compound; space group; system; method; remark; work function [eV]; experimental value
tetragonal WMoN; I41md; (110) surface, 6.0 Å thick film; DFT-PBEsol; -; 4.29; -
MgAl2; -; thin (11-20)-oriented layer, ~7 Å slab cut parallel to {110} of the cubic parent structure, with Sn occupying the outermost Al sites; PW91; -; 3.62; -
MoPt2; -; thin (001)-oriented layer, ca. 12 Å thick, outermost platinum exchanged for palladium; DFT-PBE; -; 4.84; -
WTiO4; Pmma; (100) surface, 3.9 Å film; DFT (LDA); -; 4.91; -
B2 NiAl; Pm-3m; (110) surface, 12.3 Å film; optB88-vdW; -; 5.02; work function = 4.81 eV (CsCl structure (B2), (110) face, photoemission low-energy cutoff)
orthorhombic Ti2HfCN2; Imm2; (010) surface, 8.7 Å thick film; DFT-PBEsol; -; 3.07; -
CrCo2; I4/mmm; (100) surface, 9.8 Å film; DFT-PBEsol; doubtful; 4.50; -
rutile-type IrO2; -; (100) surface, 4.5 Å thick film; DFT-PBE; -; 5.88; -
tetragonal TiIrO4; I-4m2; (100) surface, 5.8 Å thick film; vdW-DF2; -; 6.02; -
Zr3Al; -; thin (0001)-oriented layer, ~10 Å thick; optB88-vdW; -; 4.31; -
AlAs; -; thin (110)-oriented layer, ca. 8 Å thick, outermost arsenic exchanged for nitrogen; rVV10; -; 4.96; -
orthorhombic ordered Ta0.5Nb0.5P; Imm2; (100) surface, 6.6 Å thick film; DFT-r2SCAN; -; 4.76; -
3R-NbSe2; -; two-dimensional structure, 1 layer thick; rev-vdW-DF2; -; 5.71; NbSe2 (P63/mmc): work function = 5.9 eV
β-MgPd3; Pm-3m; (111) surface, 9.0 Å thick film; DFT (LDA); -; 4.88; -
Zr2CAl MAX phase; P63/mmc; (10-10) surface, 8.5 Å thick film; DFT-r2SCAN; -; 3.79; -
HfMnGe; P-62m; (10-10) surface, 11.3 Å film; DFT-PBEsol; -; 3.82; -
tetragonal TiNiSi; P4/nmm; (100) surface, 3.6 Å thick film; DFT-PBE; -; 4.16; -
hcp Cu; P63/mmc; (0001) surface, 6.2 Å thick film; DFT-r2SCAN; -; 4.79; Cu (phase not stated): work function = 4.65 eV (polycrystal or average over low-index faces)
Si-II; -; (110) surface, 10.2 Å thick film; DFT-PBE; -; 4.86; Si (Fd-3m): work function = 4.7 eV (single crystal, (110) face, clean reconstructed surface)
orthorhombic WGeSi; Cmcm; (001) surface, 11.6 Å thick film; r2SCAN+rVV10; -; 4.45; -
K5Ba2Sb3; -; (100) film, about 9 Å thick (on the ordered crystal's own axes), with Rb for the outermost K; DFT (LDA); -; 1.78; -
orthorhombic TiNiGe; Pnma; (001) surface, 10.5 Å thick film; DFT-r2SCAN; -; 3.91; -
WC-type MoN; P-6m2; (11-20) surface, 5.7 Å film; DFT (LDA); -; 4.66; MoN (phase not stated): work function = 5.33 eV (capacitor top electrode material)
SnBiSbS4; -; neutral Sb vacancy in a sheet, 28-site supercell; DFT (LDA); doubtful; 5.64; -